DFT results

Q: What does rVV10 give for krypton [Pm-3n, #223] (remark: without LO-TO splitting)?
A: The top zone-centre optical mode is 93 cm-1.

Q: What does rVV10 give for Ti2SSe2Te [P3m1] (remark: without LO-TO splitting)?
A: The top zone-centre optical mode is 321 cm-1.

Q: What does HSE06 give for SrOs2O6 [P-31m] (remark: without LO-TO splitting)?
A: The top zone-centre optical mode is 691 cm-1.

Q: What does vdW-DF2 give for Ga2TeSe [P-6m2, #187] (+2.4% uniaxial strain along [11-20], other dimensions held) (remark: without LO-TO splitting)?
A: The top zone-centre optical mode is 251 cm-1.

Q: What does HSE06+D3 give for B2BrI5 [Pm, #6] (at 8 GPa) (remark: without LO-TO splitting)?
A: The top zone-centre optical mode is 799 cm-1.

Task: estimate the r²SCAN result for NaPbH [P21/m] (remark: without LO-TO splitting).
Answer: top zone-centre optical mode 1223 cm-1

Q: What does PET-OMat-S (machine-learned potential) give for calcium pyroantimonate [C2/m, #12] (remark: without LO-TO splitting)?
A: The top zone-centre optical mode is 808 cm-1.

Task: estimate the PBEsol result for W3NbC2Si2 [P3m1, #156] (remark: without LO-TO splitting).
Answer: top zone-centre optical mode 631 cm-1

Q: What does PBEsol give for cesium bismuth bromide perovskite (remark: without LO-TO splitting)?
A: The top zone-centre optical mode is 188 cm-1.
As measured, it has a highest zone-centre phonon of 190 cm⁻¹ (vacancy-ordered layered perovskite, 300 K, Raman spectroscopy).

Task: estimate the HSE06 result for AlLa2Y [I-4m2, #119] (remark: without LO-TO splitting).
Answer: top zone-centre optical mode 168 cm-1

Task: estimate the rVV10 result for Mo2S3Se [Pm, #6] (remark: without LO-TO splitting).
Answer: top zone-centre optical mode 427 cm-1

Task: estimate the PET-MAD-S 1.6 (machine-learned potential) result for SiC2P4 [Pn-3m, #224] (remark: without LO-TO splitting).
Answer: top zone-centre optical mode 1329 cm-1

Task: estimate the PBEsol result for MgSc2Au [P4/mmm, #123] (remark: without LO-TO splitting).
Answer: top zone-centre optical mode 260 cm-1

Task: estimate the r²SCAN result for Y2Sc2AlN5 [R3m] (remark: without LO-TO splitting).
Answer: top zone-centre optical mode 666 cm-1

Q: What does r²SCAN give for digallium pentatelluride [I4/m, #87] (-2.4% biaxial strain in the (001) plane) (remark: without LO-TO splitting)?
A: The top zone-centre optical mode is 238 cm-1.

Task: estimate the HSE06 result for InMnP [P4/nmm] (on the lattice of MgMnP) (remark: doubtful; without LO-TO splitting).
Answer: top zone-centre optical mode 277 cm-1

Task: estimate the r²SCAN result for K2CaH3F [Immm, #71] (-0.5% biaxial strain in the (001) plane) (remark: without LO-TO splitting).
Answer: top zone-centre optical mode 1308 cm-1

Q: What does SevenNet-l3i5 (machine-learned potential) give for SrMn2Sb2 [P-3m1, #164] (+2% biaxial strain in the (0001) plane) (remark: not the ground state; doubtful: it relaxed to a cell whose proportions differ from the given one's by over 8%; without LO-TO splitting)?
A: The top zone-centre optical mode is 126 cm-1.

Q: What does r²SCAN give for hexagonal close-packed ruthenium metal (-3% uniaxial strain along [11-20]) (remark: without LO-TO splitting)?
A: The top zone-centre optical mode is 255 cm-1.

Task: estimate the r²SCAN result for TaNb2AsP2 [Imm2] (remark: without LO-TO splitting).
Answer: top zone-centre optical mode 391 cm-1

Task: estimate the PBEsol result for VWAuPt [Pmmm, #47] (remark: without LO-TO splitting).
Answer: top zone-centre optical mode 221 cm-1

Q: What does PBEsol give for PtSi2 [Fm-3m, #225] (remark: without LO-TO splitting)?
A: The top zone-centre optical mode is 303 cm-1.

Task: estimate the r²SCAN result for PbPtWO6 [P312, #149] (remark: without LO-TO splitting).
Answer: top zone-centre optical mode 756 cm-1

Q: What does r²SCAN give for Cs2RbMg3H9 [R-3m, #166] (remark: without LO-TO splitting)?
A: The top zone-centre optical mode is 1256 cm-1.

Task: estimate the PBEsol result for Zr3TaC [Pm-3m, #221] (remark: without LO-TO splitting).
Answer: top zone-centre optical mode 536 cm-1

Task: estimate the PBEsol result for MgBeCd4Se2Te4 [C2, #5] (+1% uniaxial strain along [010]) (remark: without LO-TO splitting).
Answer: top zone-centre optical mode 424 cm-1

Q: What does r²SCAN give for D019 YMg3 [P63/mmc] (remark: without LO-TO splitting)?
A: The top zone-centre optical mode is 259 cm-1.

Q: What does r²SCAN give for ScInAl2N4 [P-4m2, #115] (+1.2% biaxial strain in the (100) plane) (remark: without LO-TO splitting)?
A: The top zone-centre optical mode is 747 cm-1.

Q: What does HSE12s give for MgIrCuGa [F-43m, #216] (remark: without LO-TO splitting)?
A: The top zone-centre optical mode is 312 cm-1.

Task: estimate the r²SCAN result for SrCoF6 [R-3m] (+2.25% uniaxial strain along [1-100], other dimensions held) (remark: without LO-TO splitting).
Answer: top zone-centre optical mode 576 cm-1

Q: What does PBEsol give for PdNiBr6 [R-3, #148] (remark: not the ground state; doubtful; without LO-TO splitting)?
A: The top zone-centre optical mode is 220 cm-1.

Task: estimate the PET-OMat-S (machine-learned potential) result for TiVMoIr [F-43m, #216] (remark: without LO-TO splitting).
Answer: top zone-centre optical mode 270 cm-1